Simulation summary

Formula & Space group & Theory & Result & lab value \\
\hline
SrAgP & P6_3/mmc & evGW0 from PBE & minimum direct band gap (evGW0) 0.73 eV & - \\
NaMoO2 & R-3m & r2SCAN+U & energy gain of the lowest magnetic state found (collinear or noncollinear) over the trial's own order 0.0 meV per magnetic atom; frozen-geometry noncollinear (NCL) energy gain 16.4 meV per magnetic atom; noncollinear (NCL) energy gain ΔE vs. the lowest collinear (CL) state 0.0 meV per magnetic atom; noncoplanar stabilization energy relative to the most stable coplanar or collinear spin configuration 0.0 meV per magnetic atom; stabilisation of the most favourable collinear or non-collinear magnetic structure with respect to FM 121 meV per magnetic atom; magnetisation with non-collinear order allowed 0.00 T & - \\
Sr3TcO6 & P2_1/c & PBE & crystallographic density Dx 5.09 g/cc; energy relative to the most stable decomposition products -128 meV per atom; cohesion energy 5.39 eV atom⁻¹; total density of states (TDOS) at EF 0.52 per eV per atom & - \\
Zr4AlAs & I4mm & r2SCAN & net magnetization 0.0 μB/atom & - \\
Pt2TeSe3 & P3m1 & r2SCAN & ΔEf -0.4 eV atom⁻¹ & - \\
UAlSi & I4_1md & r2SCAN & calculated band gap 0.0 eV & - \\
Na2TlBi & Fm-3m & r2SCAN & ΔEf -0.4 eV atom⁻¹ & - \\
Os2Ir3Be4 & I4/mmm & r2SCAN & elastic shear modulus 158 GPa; Young's modulus (Y) 400 GPa & - \\
CuAlS2 & P3m1 & r2SCAN & compression modulus 99 GPa & CuAlS2 (chalcopyrite, I-42d): bulk modulus = 94 GPa \\
BiCl3 & P63/m & r2SCAN & cell volume per atom 27 Å^3/atom & BiCl3 (Pna21): volume = 27.58 Å³/atom (diffraction) \\
KMgBr3 & Pnma & r2SCAN & crystallographic density Dx 3.49 g/cc; energy relative to the most stable decomposition products 25 meV per atom; cohesion energy 3.12 eV atom⁻¹ & - \\
Cs2BaSn4 & P21/m & PBE & net magnetization 0.0 μB/atom & - \\